Simulation summary

La2HfO5 (Pnma, orthorhombic) by r2SCAN => crystal density 6.79 g/cm3, energy above the lowest-energy combination of other phases 30 meV/atom, energy of cohesion 7.32 eV/atom
pyrochlore aluminum fluoride by r2SCAN => net magnetic moment μ 0.0 μB per atom
Cs3Ga13As10 (R-3, rhombohedral) by r2SCAN+rVV10 => crystal density 5.46 g/cm3, energy above the lowest-energy combination of other phases 17 meV/atom, energy of cohesion 3.21 eV/atom
(110) NaZnIn2(PO4)3 surface (C2/c, monoclinic) by r2SCAN => surface energy γ 0.6 J m-2
BiInWO6 (Pca21), interstitial H by the study of a defect in DD-RSH-CAM (with r2SCAN+rVV10's lattice and size correction) => E_A − E_VBM of the defect (DD-RSH-CAM) 3.96 eV
Cr3SnC6SbTe2 (P21/m) by r2SCAN (remark: the magnetic order is undecided) => maximum local moment m_max 3.41 μB, μ_0M 0.14 T, abs(P(E_F)) 22 %, energy advantage of parallel spin alignment over the best alternative arrangement -203 meV per magnetic atom
MnV2O7 (P21, monoclinic) by r2SCAN+U => formation energy from the elements -2.1 eV/atom
MgS (magnesium sulfide) (P4mm, tetragonal) by r2SCAN => bulk modulus B 72 GPa [measured: MgS (Fm-3m): bulk modulus = 78.9 GPa (powder, high-pressure equation of state)]
Na2VSi2O7 (C2/c) by r2SCAN+U => mean atomic volume 11 Å^3/atom
BiFeO4 (Cmmm) by r2SCAN+U => theoretical band-gap energy 0.6 eV
Pr3SmPd2Sn2O14 (C2/m), neutral O vacancy, O-rich by r2SCAN => formation enthalpy 2.4 eV
Zr3TeO8 (P-1, triclinic), Vac_Zr× center, Zr-rich limit by r2SCAN => formation enthalpy 10.7 eV